DFT results

With PBEsol, we obtain for In2Te3 (space group Fdd2) (on the lattice of Sb2Te3) a theoretical energy band gap of 0.00 eV. Experimentally, unstrained In2Te3 (high-temperature, sphalerite, F-43m) has a band gap of 1.04 eV (298 K). Calculations on RuCo6Ag3 (space group No. 156) with HSE06 yield a theoretical energy band gap of 0.00 eV. Calculations on Ga4AlN2As3 (space group R3m) (+2% uniaxial strain along [1-100]) with r²SCAN yield a theoretical energy band gap of 0.00 eV. With PBEsol, we obtain for RbNbCl6 (space group No. 12) (remark: doubtful: it relaxed to a cell whose proportions differ from the given one's by over 8%) a theoretical energy band gap of 1.86 eV. With GW (G₀W₀@r²SCAN), we obtain for SnCd5SeTe5 (space group No. 6) a theoretical energy band gap of 0.84 eV. With r²SCANh, we obtain for MgGa2SnN4 (space group Amm2) a theoretical energy band gap of 1.17 eV. Calculations on In2BPAs2 (space group No. 6) with WC yield a theoretical energy band gap of 0.00 eV. Calculations on Co2PtCu2 (space group No. 166) (same cell size and shape as Co2NiCu2) with r²SCAN yield a theoretical energy band gap of 0.00 eV. With HISS+SOC, we obtain for C2Br3N (space group No. 14) (pressure: 1.5 GPa) a theoretical energy band gap of 5.04 eV. With HSE06, we obtain for PbMg2Se2Te (space group Immm) (+2.25% uniaxial strain along [001]) a theoretical energy band gap of 0.99 eV. With GW (G₀W₀@r²SCAN), we obtain for SiGe5N8 (space group No. 6) (sheared by +3.6% between the [001] and [010] axes) a theoretical energy band gap of 4.61 eV. With HSE06, we obtain for In5P2As3 (space group I-4m2) (+0.8% biaxial strain in the (110) plane) a theoretical energy band gap of 0.68 eV. In the lab, In5P2As3 (alloy, F-43m) shows a band gap of 0.79 eV (film, 77 K, photoluminescence).